GGA-PBE gives GeSi₃ (Fmm2) a compression modulus of 75 GPa.

GGA-PBEsol gives PbLaNi2S6 (Fm-3m) an average DOS within approximately ±0.2 eV of the Fermi level of 0.664 states/eV per atom.

GGA-PBEsol predicts that antiperovskite Ti₃InC (Pm3̄m) has an average DOS within approximately ±0.2 eV of the Fermi level of 0.672 states/eV per atom, a Hill-averaged shear modulus G_H of 99.90 GPa, a VRH-averaged elastic modulus E of 247.8 GPa, a C11 of 319.9 GPa, a C12 of 78.51 GPa and a C44 of 88.03 GPa.

SCAN predicts that Sc₃Y₂Al₃N₈ (Cm) has an electron effective mass of 0.49 m₀.

PBE+D3(BJ) predicts that AlSn (Pm-3m) has a calculated band gap E_g of 0.0 eV.

MACE-MPA-0 (machine-learned potential) predicts that K₃Sr (Pm3̄m) has a polycrystalline longitudinal sound velocity of 2.284 km/s, a polycrystalline transverse sound velocity of 1.192 km/s and a Debye temperature from elastic constants of 97.09 K.

r²SCAN gives NbTiSi₄ (C2/m) (+1.5% (001) biaxial strain) an average DOS within approximately ±0.4 eV of the Fermi level of 0.391 states/eV per atom, an E_strain of 4.837 meV atom⁻¹ and an average in-plane stress (tensile positive) of 3.586 GPa.

SevenNet-0 (machine-learned potential) gives Ba₂HfZrO₆ (P4/mmm) (under uniaxial strain of -1.5% in the [110] direction) an E_strain of 2.448 meV atom⁻¹ and a uniaxial stress (+ tensile, − compressive) of -3.460 GPa.

LDA gives WMo₃S₈ (P6̄m2) (under uniaxial strain of +1.5% in the [112̄0] direction) (remark: doubtful) an electron effective mass of 0.61 m₀.

SevenNet-0 (machine-learned potential) gives La2TiBiO6 (R3) a C44 of 28.02 GPa, a polycrystalline Poisson's ratio ν (Hill average) of 0.337, a polycrystalline longitudinal sound velocity of 3.867 km/s, a polycrystalline transverse sound velocity of 1.918 km/s and a Debye temperature from elastic constants of 253.2 K.

PBE+D3(BJ) gives NbMoS₂Se₂ (P3m1) an a-axis length of 3.287 Å, a length of lattice vector c of 12.27 Å, a crystal density of 5.942 g/cc and a mean nearest-neighbour distance of 2.476 Å.

EAM (force field) gives CuFeCoAu (Pmm2) (+1.6% (001) biaxial strain) an E_strain of 1.832 meV atom⁻¹ and an average in-plane stress (tensile positive) of 1.482 GPa.

GGA-PBE gives CuMo (Cmmm) (using the TiMo cell parameters) an average DOS within approximately ±0.2 eV of the Fermi level of 1.111 states/eV per atom and a ⟨v_F⟩ of 4.019 10⁵ m/s.

MACE-MPA-0 (machine-learned potential) predicts that InGaAl₂PAs₃ (Amm2) has a volume of 24 Å^3/atom.

r²SCAN predicts that BaSrTi₂O₆ (BST50) (Cm) (+1.5% (001) biaxial strain) has an E_strain of 2.178 meV atom⁻¹ and an average in-plane stress (tensile positive) of 2.125 GPa.

GGA-PBE predicts that ZnBi₂O₆ (P4₂/mnm) (+3% (001) biaxial strain) has an E_strain of 11.06 meV atom⁻¹ and an average in-plane stress (tensile positive) of 4.506 GPa.

GGA-PBE predicts that SnSi₄C₅ (I4̄m2) (-1.5% (100) biaxial strain) (remark: doubtful) has a hole effective mass (harmonic mean over directions) of 0.550 m₀.

GGA-PBEsol predicts that layered LiMoO2 (R-3m) has an a-axis length of 2.761 Å, a length of lattice vector c of 16.04 Å, a crystal density of 6.349 g/cc and a mean nearest-neighbour distance of 2.065 Å. As measured, it has a = 2.866, c = 15.474 Å (neutron powder diffraction).

rev-vdW-DF2 predicts that GeBiSb3Te7 (P3m1) (-1.5% biaxial strain in the (0001) plane) has a volume of 32 Å^3/atom.

GGA-PBEsol predicts that Tl₂Te₅ (I4/m) (remark: without LO-TO splitting) has a top zone-centre optical mode of 151 cm^-1.

PBE+D3(BJ) predicts that In₃Ga₃Se₅Te (Cm) has an a-axis length of 20.01 Å, a cell parameter along the b axis of 3.948 Å, a length of lattice vector c of 9.394 Å, a crystal density of 5.365 g/cc, a mean nearest-neighbour distance of 2.540 Å and a cell angle beta (conventional cell) of 116.2 deg.

GGA-PBEsol gives InGaAlN₃ (P3m1) (under uniaxial strain of +2.4% in the [0001] direction) an average lateral strain of -0.547 %.

PET-OMat-S (machine-learned potential) predicts that BaEuSi₄ (P3̄m1) has a C44 of 47.46 GPa.

GLLB-SC predicts that a 2D sheet of MoO₃ (molybdenum trioxide) (+0.75% equibiaxial in-plane strain) has an electron effective mass of 0.75 m₀.